chalcopyrite CdGeAs2 (I-42d); GGA-PBEsol; volume: 25.1 Å³ per atom
strontium calcium bismuth selenide (Sr2Ca2Bi2Se) (I4/mmm), P = 2 GPa; GGA-PBEsol; volume: 33.1 Å³ per atom
YRh2P2 (P4/nmm); GGA-PBEsol; volume: 15.7 Å³ per atom
zinc selenide (ZnSe) (Fm-3m); PET-MAD-S 1.6 (machine-learned potential); volume: 18.8 Å³ per atom [measured: ZnSe (F-43m): volume 22.55 Å³/atom (diffraction)]
ordered Sc0.5Al2.5BN4 (P3m1); LAK; volume: 9.9 Å³ per atom
ordered Cd0.25Hg0.75S (R3m), ε_[11-20] = +2.4%, uniaxial; SevenNet-l3i5+D3(BJ) (machine-learned potential); volume: 26.0 Å³ per atom
K2Ge2Se5 (P21/c); r²SCAN; volume: 32.6 Å³ per atom [measured: volume 31.09 Å³/atom (100 K, diffraction)]
SiMnSe4 (C2/m); rVV10; volume: 21.6 Å³ per atom
CrB-type YGe (Cmcm); r²SCAN; volume: 22.7 Å³ per atom
infinite-layer SrCuO2 (P4/mmm); GGA-PBEsol; volume: 12.9 Å³ per atom
ordered AlP0.625As0.375 (Amm2), Amm2 configuration, 38% heteroatomic pairs; GFN1-xTB (tight binding); volume: 21.5 Å³ per atom
zirconium cobalt platinum germanide (Zr4CoPt3Ge4) (Pm); PET-OMat-S (machine-learned potential); volume: 17.0 Å³ per atom
β-cristobalite SiO2 (I-42d); PBEsol+D3(BJ); volume: 14.4 Å³ per atom [measured: SiO2 (P3221): volume 12.55 Å³/atom (diffraction)]
ordered Cs2AgP0.5As0.5 (Amm2); HSE; volume: 36.7 Å³ per atom
silver bismuth selenide (Ag3BiSe4) (I-42m); GGA-PBEsol; volume: 27.3 Å³ per atom
silver germanide (Ag7Ge) (Fm-3m); SOGGA; volume: 16.4 Å³ per atom
intermetallic LaPdCuZn (R3m), biaxial ε_∥ = -1.5%, (0001) plane; GGA-PBEsol; volume: 19.1 Å³ per atom
ordered Hg0.6Zn0.4Te (Cm); PET-OMat-S (machine-learned potential); volume: 33.8 Å³ per atom
Sr3Zn4Si2 (C2/m), +2.25% biaxial strain in the (001) plane; r²SCAN; volume: 25.0 Å³ per atom
ZrTaReMoS8 (Pmm2); r2SCAN+D3(BJ); volume: 19.1 Å³ per atom
Ir3PtPd3Al (C2/c); GGA-PBEsol; volume: 14.2 Å³ per atom
Sc2AsSb (P4/mmm), P2/m order with 67% unlike pairs; GGA-PBEsol; volume: 22.3 Å³ per atom
C2H6Cd (P21/c); rVV10; volume: 10.3 Å³ per atom [measured: volume 11.16 Å³/atom (150 K, diffraction)]
intermetallic BaCa2Sn (Cmcm), biaxial ε_∥ = +1.6%, (001) plane; HSE; volume: 41.3 Å³ per atom
iron palladium selenide (FePd2Se2) (Ibam), ε_[010] = -2.4%, uniaxial; PET-OMat-S (machine-learned potential); volume: 16.0 Å³ per atom
gallium antimonide (GaSb5) (C2/c), P = 6 GPa; rev-vdW-DF2; volume: 24.8 Å³ per atom
Pd3Sb2Sn3 (R-3m); GGA-PBEsol; volume: 21.0 Å³ per atom
sodium barium phosphide (NaBaP) (F-43m); GGA-PBEsol; volume: 31.9 Å³ per atom [measured: NaBaP (P-62m): volume 28.37 Å³/atom (diffraction)]
cobalt germanide (Co3Ge2) (P4/mmm); GGA-PBEsol; volume: 11.6 Å³ per atom
silver cadmium gallium sulfide (AgCd2GaS4) (Pmn21), ε_[001] = -3.6%, uniaxial; r²SCAN; volume: 23.2 Å³ per atom [measured: unstrained AgCd2GaS4 (Pmn21): volume 23.30 Å³/atom (293 K, diffraction)]
Al4Te2SeS (R3m); r2SCAN+rVV10; volume: 27.1 Å³ per atom
Hf4N2AsS (P-6m2); GGA-PBEsol; volume: 14.5 Å³ per atom